First-principles data

KSbF6 [No. 68] by HSE06 hybrid DFT -> theoretical band gap 7.8 eV
BeTiN2 [No. 156], start: r²SCAN by GW (G₀W₀@r2SCAN) -> theoretical band gap 2.3 eV
SrDy2O4 [No. 62] by HSE06 hybrid DFT (remark: 4f levels left out) -> theoretical band gap 5.2 eV
BeAlF5 [I-4] by DD-r2SCANH -> theoretical band gap 15.1 eV
HgIn2Se4 [No. 156] by HSE06 hybrid DFT -> theoretical band gap 0.0 eV; vs measured: HgIn2Se4 (I-4): band gap 1.45 eV
KCaCl3 [No. 63] by HSE06 hybrid DFT -> theoretical band gap 6.8 eV
Cu3NbPdS4 [I222] by HSE06 hybrid DFT -> theoretical band gap 1.6 eV
Cs3AuSn2 [No. 121] by HSE06 hybrid DFT -> theoretical band gap 1.3 eV